Heusler Rh2MnSn / PBEsol / density of states N(E) averaged over approximately E_F ± 0.2 eV 0.494 states/eV per atom / average Fermi velocity 4.147 10⁵ m/s / near-E_F spin polarization 8.17 % / largest local magnetic moment (spin contribution) 3.743 μB
CsRbFe4As4 [Cmmm] / PBE / net magnetization 0.33 Bohr magnetons per atom
GeSiO4 [I-4m2] / HSE06 / theoretical min. direct gap 6.021 eV
LaSVO6 [C2/c] / PBE+U / theoretical E_g sampled on the k-grid (possibly larger than the full-zone gap, set to 0 when less than 0.1 eV) 1.90 eV
Ga2AlN3 [Immm], -3% strain along [100], no Poisson relaxation / HSE06@PBE / theoretical min. direct gap 2.751 eV; vs lab value: Ga2AlN3 (alloy, P63mc): band gap 4.09 eV (film, photoluminescence peak)
Nb5MoC3N3 [P3m1], -1.5% biaxial strain in the (0001) plane / r2SCAN / density of states N(E) averaged over approximately E_F ± 0.4 eV 0.381 states/eV per atom / elastic strain energy 10.93 meV/atom / average in-plane stress (tensile positive) -10.82 GPa
MgCdHgSe3 [P3m1] / r2SCAN+rVV10 / bulk modulus 52 GPa
kesterite-type CZTSe, external pressure of 2 GPa / MACE-MPA-0 (machine-learned potential) / cell volume per atom 23.2 Å3/atom; vs lab value: Cu2ZnSnSe4 (I-42m) at ambient pressure: volume 22.93 Å³/atom (diffraction)
Cs2CrOF4 [Cmcm] / PBE+U / unit-cell parameter a 6.390 Å / unit-cell parameter b 15.35 Å / lattice constant c 7.081 Å
Rb4Cr5O12 [P1] / PBE+U / unit-cell parameter a 5.686 Å / unit-cell parameter b 5.702 Å / lattice constant c 11.40 Å
InAl5PAs5 [Cm] / HSE06@PBE / theoretical E_gap 1.86 eV
CaCdC2O6 [R-3], (10-10) in-plane biaxial strain of +0.5% / PBEsol / conduction-band effective mass 0.85 mₑ
CoCuAl2 [P4/mmm] / PET-OMat-S (machine-learned potential) / wavenumber of the lowest-lying optical phonon at the Brillouin zone centre (negative if imaginary) 148.4 cm⁻¹
Fe6GaBi [P-6m2], AFM, alternating (0001) planes / PW91 / density of states N(E) averaged over approximately E_F ± 0.2 eV 1.135 states/eV per atom / near-E_F spin polarization 3.81 % / largest local magnetic moment (spin contribution) 1.936 μB
Pb2ZrTiO6 [Imm2] / PET-OMat-S+D3(BJ) (machine-learned potential) / cell volume per atom 13.5 Å3/atom
MnFePtNi [P4mm] / r2SCAN+rVV10 / net magnetization 1.96 Bohr magnetons per atom
TlScS2 [P63/mmc], (0001) in-plane biaxial strain of +2% / RPBE / elastic strain energy 5.481 meV/atom / average in-plane stress (tensile positive) 1.796 GPa
W2CrO9 [P4/mmm] / PET-OMat-S (machine-learned potential) / elastic stiffness coefficient c44 59.33 GPa / Poisson's ratio (Voigt–Reuss–Hill average) 0.218 / speed of sound (longitudinal, polycrystalline) 7.294 km s⁻¹ / v_t (polycrystal) 4.380 km s⁻¹ / Debye temperature Θ_D from the average sound velocity 597.9 K
HfTiB2 [P21/m], (001) in-plane biaxial strain of +0.5% / LDA / cell volume per atom 11.4 Å3/atom
Zn2Ge [Fm-3m] / LDA / enthalpy of formation 0.13 eV/atom
NaCl-type indium phosphide / PBE / elastic stiffness coefficient c44 26.18 GPa / Poisson's ratio (Voigt–Reuss–Hill average) 0.295 / speed of sound (longitudinal, polycrystalline) 4.617 km s⁻¹ / v_t (polycrystal) 2.490 km s⁻¹ / Debye temperature Θ_D from the average sound velocity 298.8 K; vs lab value: InP (F-43m): longitudinal speed of sound 5.13 km/s, Debye temperature 425 K (quoted as acoustic-phonon Debye temperature, approximate); InP (zincblende, F-43m): Poisson's ratio 0.369 (300 K, stress and strain within {111} plane; derived from measured elastic constants, ultrasonic wave velocity), transverse speed of sound 3.1 km/s (300 K)
Cs2AgScCl6 [P4/mmm] / PBEsol / theoretical E_gap 0.00 eV
Ga3AlAsSb3 [R3m] / PBEsol / elastic stiffness coefficient c44 29.07 GPa / Poisson's ratio (Voigt–Reuss–Hill average) 0.255 / empirical Vickers hardness estimate 4.984 GPa / speed of sound (longitudinal, polycrystalline) 4.401 km s⁻¹ / v_t (polycrystal) 2.525 km s⁻¹ / Debye temperature Θ_D from the average sound velocity 277.9 K
Ta4PI [P4mm] / MACE-MPA-0 (machine-learned potential) (remark: doubtful: it includes the strain energy of another functional's geometry) / enthalpy of formation -0.20 eV/atom
TaNbW2Se8 [P-6m2], -1.5% uniaxial strain along [11-20] / r2SCAN+D3(BJ) / density of states N(E) averaged over approximately E_F ± 0.4 eV 0.353 states/eV per atom / elastic strain energy 2.682 meV/atom / axial stress under uniaxial loading (tensile positive) -2.632 GPa
SrMgH4 [Cmc21], external pressure of 2 GPa / PBE / wavenumber of the lowest-lying optical phonon at the Brillouin zone centre (negative if imaginary) 84.56 cm⁻¹ / ⟨ε_∞⟩ 4.219
Sn3Si2 [R3m] / PBE (remark: doubtful: it includes the strain energy of another functional's geometry) / enthalpy of formation 0.15 eV/atom
layered hexagonal aluminum nitride [P63/mmc] / PBE / cell volume per atom 10.0 Å3/atom; vs lab value: AlN (P63mc): volume 10.43 Å³/atom (diffraction)
Na2TaNbO6 [R3], applied [1-100]–[0001] shear of +2.25% / PBEsol (remark: doubtful: the k-points may have missed a band edge, or a crossing of bands) / conduction-band effective mass 2.75 mₑ
Ti4PdPt3Sn4 [P-43m], applied [110]–[001] shear of +6.75% / SCAN / conduction-band effective mass 1.60 mₑ
Nb8CN7 [C2/m] / r2SCAN / density of states N(E) averaged over approximately E_F ± 0.4 eV 0.266 states/eV per atom
Cs4BiTaCl12 [P-3m1] / PET-MAD-S 1.6+D3(BJ) (machine-learned potential) / enthalpy of formation -1.94 eV/atom